Computed values

- tetragonal CaSnZr2O6 (space group P4/mmm, tetragonal): r2SCAN lowest ω_opt(Γ) (< 0 if imaginary) -186.8 cm⁻¹
- orthorhombic Ba5P4 (space group Pnma, orthorhombic), [001] axis strained uniaxially by +0.8%: PBEsol cell parameter a 8.268 Å, cell length b 16.39 Å, lattice parameter c 8.445 Å, volumetric mass density 4.704 g/cm^3, mean distance to the closest neighbouring atom 2.982 Å, shortest Ba–X distance (X in the first shell) 3.161 Å; vs experiment: Ba5P4 (Pnma): a = 8.33, b = 16.503, c = 8.405 Å (diffraction, on the paper's own axes)